Computed values

- TiRuGe (space group #129): PET-MAD-S 1.6 (machine-learned potential) elastic stiffness c44 68.13 GPa
- SnGeSi₅C₅ (space group #8): r2SCAN mass density 3.226 g/cc, average nearest-neighbor distance ⟨dNN⟩ 1.857 Å, lattice parameter a 16.70 Å, b lattice parameter 2.970 Å, c 10.17 Å, β angle of the conventional unit cell 127.0 degrees
- HgZn₃Te₂Se₂ (space group #8): revPBE directional harmonic mean hole mass ⟨1/mh*⟩⁻¹ 0.159 m_0
- α-CsSO₂F (space group #62): PBEsol lattice parameter a 8.896 Å, b lattice parameter 6.319 Å, c 7.839 Å, mass density 3.256 g/cc, average nearest-neighbor distance ⟨dNN⟩ 1.862 Å, min. internuclear distance 1.482 Å [lab value: a = 7.91, b = 6.661, c = 7.989 Å (powder, on the paper's own axes)]